[PBEsol] Fe3Co2Al3 in R3m, rhombohedral, at 6 GPa: magnetization M = 0.41 μ_B/atom
[PET-OMat-S (machine-learned potential)] IrMn3Ag2 in Pm, monoclinic (remark: doubtful): lowest ω_opt(Γ) (< 0 if imaginary) = 65.77 cm^-1
[PBEsol] PdAu in R-3m, rhombohedral, (11-20)-plane biaxial strain: -3%: density of states within about 0.2 eV of the Fermi energy = 0.753 states/eV per atom, mean Fermi velocity ⟨vF⟩ = 4.570 10⁵ m/s, E(ε) − E(0) = 21.60 meV atom⁻¹, average of the two in-plane principal stresses (tension taken as positive) = -7.080 GPa
[LDA] C12H4I4O2S4 in P-1, triclinic: V/N = 14.8 Å^3/atom [measured: volume = 17.76 Å³/atom (300 K, diffraction)]